{"formula": "Bi4AsO4Br", "sg": "C2/m", "case": "(001) plane strained biaxially by -1%", "xc": "SevenNet-l3i5 (machine-learned potential)", "strain energy [meV atom⁻¹]": 1.116, "avg. in-plane stress (+ = tension) [GPa]": -0.894}
{"formula": "AuGaSeTe", "sg": "P-6m2", "xc": "PBE+D3(BJ)", "ΔH_f [eV/atom]": 0.02}
{"formula": "CuGaSTe", "sg": "Amm2", "xc": "PBEsol", "ΔH_f [eV/atom]": -0.32}
{"formula": "stishovite (SiO2)", "sg": "P4_2/mnm", "lab value": "optical gap 8.75 eV (single crystal, 290 K, optical absorption threshold)", "xc": "HSE06@PBE", "calculated energy gap [eV]": 7.51}
{"formula": "Hf2TiSiO8", "sg": "I-4m2", "xc": "PBEsol", "unit-cell edge length a [Å]": 6.648, "c lattice constant [Å]": 6.144, "ρ [g/cm^3]": 6.861, "mean nearest-neighbor separation [Å]": 1.776, "longest center-to-vertex distance in the Hf coordination polyhedron [Å]": 2.330}
{"formula": "gray As", "case": "under uniaxial strain of -2.4% in the [1-100] direction", "lab value": "unstrained As (A7, R-3m): highest zone-centre phonon 257 cm⁻¹ (A1g mode, approximate, Raman spectroscopy)", "xc": "PBE+D4", "remark": "without LO-TO splitting", "highest optical phonon frequency at Γ [cm^-1]": 242}
{"formula": "marcasite-type FeP2", "xc": "PET-OMat-S (machine-learned potential)", "lowest optical phonon frequency at Γ (imaginary shown as negative) [cm^-1]": 204.1}
{"formula": "Pt3NiSi4", "sg": "Pm", "xc": "AM05", "density of states within about 0.2 eV of the Fermi energy [states/eV per atom]": 0.279}
{"formula": "CuAgAl", "sg": "Pmmm", "xc": "PBEsol", "lowest optical phonon frequency at Γ (imaginary shown as negative) [cm^-1]": -69.18}
{"formula": "InGaS2", "sg": "R3m", "xc": "PBE+D3(BJ)", "lowest optical phonon frequency at Γ (imaginary shown as negative) [cm^-1]": 56.88}
{"formula": "TaWS2Se2", "sg": "P-6m2", "xc": "r2SCAN", "density of states within about 0.2 eV of the Fermi energy [states/eV per atom]": 0.414}
{"formula": "Li2I3", "sg": "R-3c", "case": "at p = 8 GPa", "xc": "PBEsol", "density of states within about 0.2 eV of the Fermi energy [states/eV per atom]": 0.454}
{"formula": "Zr2PtNiSn2", "sg": "R3m", "xc": "GW (G0W0 from PBEsol)", "calculated energy gap [eV]": 0.94}
{"formula": "gamma-Ge3N4", "sg": "Fd-3m", "lab value": "Ge3N4 (phase not stated): formation enthalpy -67 kJ/mol (298 K)", "xc": "LDA", "ΔH_f [eV/atom]": -0.31}
{"formula": "In2NBr", "sg": "R3m", "case": "at p = 1 GPa", "xc": "PBE", "calculated minimum vertical band gap [eV]": 0.546}
{"formula": "EuSe", "sg": "Fm-3m", "lab value": "ordered moment 6.96 μB (NaCl type, for Eu, extrapolated to 0 K)", "xc": "LDA", "Fermi-surface average of v_F [10⁵ m/s]": 1.577, "maximum site-projected spin moment [μB]": 6.726}